compound, space group, system, theory, result, lab value
Rh4Cr, I4/m, uniaxial strain ∥ [100]: -0.5%, WC, electronic DOS in a window of about ±0.2 eV centered on the Fermi energy 1.062 states/eV per atom; spin polarisation near the Fermi level 21.50 %; largest single-site spin moment (m_max) 2.215 μB, -
Ba2As, Fm-3m, -, r²SCAN, "electronic DOS in a window of about ±0.2 eV centered on the Fermi energy 0.615 states/eV per atom; mean Fermi speed 4.097 10⁵ m/s; isotropically averaged Drude plasma energy 2.732 eV; product of resistivity and electron mean free path, averaged over directions 30.88 10⁻¹⁶ Ω m²", -
ordered Sn0.1Si0.3Ge0.6, Cm, at 8 GPa, r²SCAN, V/N 21.1 A^3/atom, -
Zr2Ta, Cmmm, with the lattice vectors of TaNb2, HSE, theoretical band-gap energy 0.00 eV, -
Ga2In2Ba, I4/mmm, +1.2% equibiaxial strain in (110), GGA-PBEsol, electronic DOS in a window of about ±0.2 eV centered on the Fermi energy 0.265 states/eV per atom; E_strain 2.185 meV/atom; average in-plane stress (tensile positive) 1.108 GPa, -
Co2RuV, P4/mmm, -, MACE-MPA-0 (machine-learned potential), V/N 11.9 A^3/atom, -
Nb, Fddd, +1.5% biaxial strain in the (010) plane, LDA, V/N 17.6 A^3/atom, unstrained Nb (Im-3m): volume = 18.07 Å³/atom (diffraction)
MgTiN2, R-3m, at 1.5 GPa, revTPSS, V/N 9.8 A^3/atom, -
ordered Zr2Sn0.5Ge0.5, Imma, -, GGA-PBEsol, V/N 20.9 A^3/atom, -
ZrHf2Mg2, I4/mmm, -, r²SCAN, electronic DOS in a window of about ±0.2 eV centered on the Fermi energy 0.648 states/eV per atom, -
Ca3SrCl4Br4, Cm, -, SevenNet-l3i5 (machine-learned potential), bulk elastic modulus 19 GPa, -
Hg3MgSeTe3, R3m, -, PET-MAD-S 1.6 (machine-learned potential), V/N 33.3 A^3/atom, -
InZn2HfLi2, I4/mmm, -, HISS, theoretical band-gap energy 0.00 eV, -
InYTe2, R-3m, -, r2SCAN0, theoretical band-gap energy 1.19 eV, -
ZrCuGe, I4/mmm, -, HSE, E_f -0.68 eV/atom, -
AlNiSc2, Pmm2, -, GGA-PBEsol, bulk elastic modulus 85 GPa, -